Computed values

r2SCAN+U shifted to the HSE06 gap predicts that O$_8$V$_3$Zn$_2$ [No. 186] has a calculated absorption onset energy minus bandgap of 0.01 eV, a direct absorption onset at α = 10 μm⁻¹ of 2.47 eV, an optical absorption coefficient for vertical transitions at a wavelength of 589 nm of 0.00 per μm and a theoretical maximum power conversion efficiency of a 0.5 μm thick solar cell from direct absorption of 14.3 %.
r2SCAN+U gives FeMg$_{30}$NiO$_{32}$ [No. 123] a magnetization M of 0.0 μ_B/atom.
r2SCAN gives CaY4Ag5 [P4/mmm] a bulk modulus K of 63 GPa.
r2SCAN+rVV10 gives Ag$_2$Br$_8$NaTc [No. 10] an Ag 4d orbital occupancy per atom of 9.8, an occupied Ag 4d band center relative to the Fermi level of -2.93 eV, a Tc 4d orbital occupancy per atom of 5.3, an occupied Tc 4d band center relative to the Fermi level of -3.35 eV, a Br 4p orbital occupancy per atom of 5.4 and an occupied Br 4p band center relative to the Fermi level of -2.53 eV.
r2SCAN+rVV10 predicts that TlMgBr3 [Pnma] has a mean Bader basin volume V$_{Bader}$ of Tl of 29.7 Å³, a mean Bader basin volume V$_{Bader}$ of Mg of 6.0 Å³ and a mean Bader basin volume V$_{Bader}$ of Br of 35.0 Å³.
Measurements on SrGeO3 (cubic perovskite, Pm-3m) find a band gap of 2.7 eV. HSE06 gives SrGeO3 [C2/c] a calculated VBM–CBM gap of 4.9 eV.
r2SCAN gives Al$_4$Ba$_2$Si$_3$Zn [No. 115] a V/N of 22 Å^3/atom.
r2SCAN predicts that TiPtAl [P-62c] has a magnetization M of 0.0 μ_B/atom.